Calculated properties

Compound & Space group & Case & Method & Calculated band gap [eV] & observed \\
\hline
Na2Cd3Te4 & No. 215 & - & HSE06@PBE & 1.66 & - \\
alpha-W & - & +1% equibiaxial strain in (001) & SCAN & 0.00 & unstrained W (Im-3m): band gap = 0 eV (a metal, no gap) \\
ScNbO4 & No. 115 & at the lattice parameters of YNbO4 & GW (G0W0@PBE) & 2.93 & unstrained ScNbO4 (monoclinic wolframite-type, P2/c): band gap = 4.8 eV (powder, UV-vis diffuse reflectance) \\
Sn6S & No. 163 & +0.5% equibiaxial strain in (0001) & rev-vdW-DF2 & 0.00 & - \\